orthorhombic palladium monosilicide, neutral Si antisite on the Pd site (Si_{Pd}), 32-atom cell | DFT-PBEsol | density of states N(E) averaged over approximately E_F ± 0.4 eV 0.317 states/eV per atom
Zr2HfSe5Te [Cm] | PBE+D3(BJ) | average interlayer spacing 6.176 Å
Ni3Mo [Pmmn] | PW91 | volume 11.9 Å³/atom [experiment: volume 11.90 Å³/atom (diffraction)]
Ti4Ca3BaO12 [Im-3m] | DFT-PBE | ΔH_f -3.08 eV atom⁻¹
ε-indium monoselenide [P-6m2], ultrathin sheet, 2 layers | PBE+D3(BJ) | IP 5.63 eV
zinc silicon nitride(11-20) slab [P3m1], 13.8 Å film | HSE06@PBE | computed energy gap 2.30 eV
GaIn2SbAs2(11-20) slab [P3m1], 4.4 Å film | DFT-PBE | IP 5.02 eV
ordered Zr0.25Ti0.75S2 [Cmmm] | r²SCAN+rVV10 (remark: doubtful: it includes the strain energy of another functional's geometry) | ΔH_f -1.51 eV atom⁻¹
Pt3NiCo2Fe2 [I4mm] | DFT-PBEsol | density of states N(E) averaged over approximately E_F ± 0.4 eV 1.108 states/eV per atom | spin polarization near the Fermi level -41.36 % | largest atomic spin magnetic moment 2.712 μB | alloy formation enthalpy from the P4mm parent compounds FeCoNi2 and FeCoPt2 -3.616 meV atom⁻¹
BiSbTe3 [P2/m] | PBE+D3(BJ) | ΔH_f -0.18 eV atom⁻¹
Mn2SbBi [P-6m2] | MACE-MPA-0 (machine-learned potential) | ΔH_f 0.05 eV atom⁻¹
CrPI [R3m] | DFT (LDA) (remark: doubtful: it includes the strain energy of another functional's geometry) | ΔH_f 0.02 eV atom⁻¹
GeSi5 [Pm], Ga-on-Si substitution (Ga_{Si}) (site 1 of 10), 10% Ga | DFT-PBEsol | unit-cell edge length a 6.736 Å | b 3.867 Å | lattice constant c 9.602 Å | mean distance between the dopant and its 4 nearest neighbours 2.429 Å | volume change per atom 1.440 %
GaInSeTe [R3m], ultrathin sheet, 2 layers | r²SCAN+rVV10 | m_h* (harmonic average over directions) 0.246 m₀
ordered Cd0.5Zn0.5O [P3m1] | DFT-PBE | volume 14.5 Å³/atom
HfSSe [P3m1], sheet, 3 layers | DFT (LDA) (remark: doubtful) | electron affinity χ 5.29 eV
IrRu(001) slab [Pmmn], 14.2 Å film | DFT-PBE | electron work function 4.75 eV
Mn2CsP2 [I4/mmm], K-on-Cs substitution (K_{Cs}), 1 in 5 | DFT-PBEsol | energy of substitution 0.20 eV
TiHf2N3(001) slab [Immm], 14.0 Å film | DFT-PBEsol | specific surface energy 3.14 J/m^2
CuAu-ordered CuInS2 [P-4m2], Zn substituting for Cu, 1 in 8 | DFT-PBEsol | unit-cell edge length a 3.934 Å | lattice constant c 5.459 Å | mean distance between the dopant and its 4 nearest neighbours 2.347 Å | volume change per atom 1.724 %
GaAlN2 [P3m1], (11-20) surface, 6.3 Å film | HSE06@PBE | computed lowest direct band-gap energy E_dir 3.410 eV
ZrVTe8 [P422] | DFT-PBE | magnetic moment per atom 0.10 μ_B/atom
ordered ZnS0.6Se0.4 [I-4m2], Ga-on-Zn substitution (Ga_{Zn}) (next to 4 S), 1 in 25 | DFT-PBEsol | energy of substitution 1.48 eV
ordered Sb2Se2.5S0.5, ultrathin sheet | PBE+D3 | ΔH_f -0.17 eV atom⁻¹